Computed values

Calculations on Cs2K2TiTe4 (#21) with LDA yield a V/N of 45.9 Å³/atom.
With BEEF-vdW, we obtain for V4Rh (#12) a V/N of 13.5 Å³/atom.
With PBEsol, we obtain for Cs2TeN2 (R-3m) a hole effective mass mh* harmonically averaged over directions of 1.354 m₀, a polycrystalline shear modulus in the Voigt-Reuss-Hill approximation of 6.70 GPa, a Young's modulus (Voigt–Reuss–Hill average) of 16.97 GPa, an elastic modulus C11 of 19.24 GPa and an elastic modulus C12 of 9.33 GPa.
With PBEsol, we obtain for CdSiP2 (I-42d) (+1.5% uniaxial strain along [100]) (remark: without LO-TO splitting) a top zone-centre optical mode of 474 cm-1.
Calculations on BaSrHgSb2 (#36) with PET-OMat-S (machine-learned potential) (remark: without LO-TO splitting) yield a top zone-centre optical mode of 139 cm-1.
Calculations on Na4GaI5 (#12) with rev-vdW-DF2 yield a V/N of 34.2 Å³/atom.
With WC, we obtain for Ba3Sr (#123) (remark: doubtful: the average over energy may be far from the value at the Fermi level itself, and can even change the other way) a density of states N(E) averaged over approximately EF ± 0.2 eV of 0.952 states/eV per atom.
Calculations on WMoS3Se (#156) (under an applied pressure of 2 GPa) with GFN1-xTB (tight binding) (remark: doubtful: it relaxed to a cell whose proportions differ from the given one's by over 8%) yield a computed bandgap energy of 0.84 eV.
Calculations on Ca3LaY3O9 (#146) with r²SCAN+D3(BJ)-ATM yield an orientationally averaged electronic relative permittivity εr,∞ of 3.681, a direction-averaged n(0) of 1.919 and a linear birefringence (e-ray index minus o-ray index) of -0.025.
Calculations on SrZnSi (I41md) with r2SCAN (remark: doubtful) yield a ρλ figure of merit for c-axis transport of 196.6 10⁻¹⁶ Ω m².
With SCAN, we obtain for InB3N4 (P-43m) a conduction-band effective mass of 0.83 m₀.
Calculations on LiBaBi (P-6m2) with rev-vdW-DF2 yield a computed bandgap energy of 0.35 eV.
With r2SCAN, we obtain for B2 FeSi ((001) biaxial strain, ε = +3%) a V/N of 10.6 Å³/atom.
Calculations on BaLaZr2O5 (#123) with vdW-DF2 (remark: doubtful: it includes the strain energy of another functional's geometry) yield a ΔEf of -3.35 eV atom⁻¹.
With vdW-DF-C09, we obtain for CaMgSe2 (#123) a hole effective mass mh* harmonically averaged over directions of 0.325 m₀ and an energy difference ΔE with respect to the R-3m phase of 35.87 meV atom⁻¹.
Calculations on Mg4TiAg (#123) (with the lattice vectors of Mg4ScAg) with PBEsol yield a ⟨dNN⟩ of 2.933 Å and an average distance from the Ti site to its 12 nearest neighbors of 3.099 Å.
With HSE06, we obtain for Pd2Zn3 (R-3m) a density of states N(E) averaged over approximately EF ± 0.2 eV of 0.162 states/eV per atom.
Calculations on InAlB2P4 (Pmm2) (at 10 GPa) with HSE06 yield a unit-cell parameter a of 3.422 Å, a cell parameter along the b axis of 6.853 Å, a lattice parameter c of 5.276 Å, a mass density of 3.856 g/cm³, a ⟨dNN⟩ of 2.084 Å and a shortest B–neighbor distance in the first coordination shell of 1.989 Å.
Calculations on HgAsP (#156) with LDA yield a computed bandgap energy of 0.16 eV.
Calculations on HfIr2Cu (#139) (with the lattice vectors of TaIr2Cu) with optB88-vdW yield a density of states N(E) averaged over approximately EF ± 0.2 eV of 0.669 states/eV per atom and an average Fermi velocity of 4.176 10⁵ m/s.
In the lab, Sb2Se3 (Pnma) shows a volume of 27.09 Å³/atom (diffraction). With rVV10, we obtain for antimonselite (Sb2Se3) a V/N of 28.9 Å³/atom.
With PBEsol, we obtain for BeZn3Se4 (#6) a static εr of 9.5.
With AFQMC, we obtain for KCdF2Br (#123) an E_coh per atom of 3.195 eV atom⁻¹.
With PBEsol, we obtain for Ru2Co2PtNi (P4/mmm) a lowest optical phonon frequency at Γ (imaginary shown as negative) of 103.8 cm-1.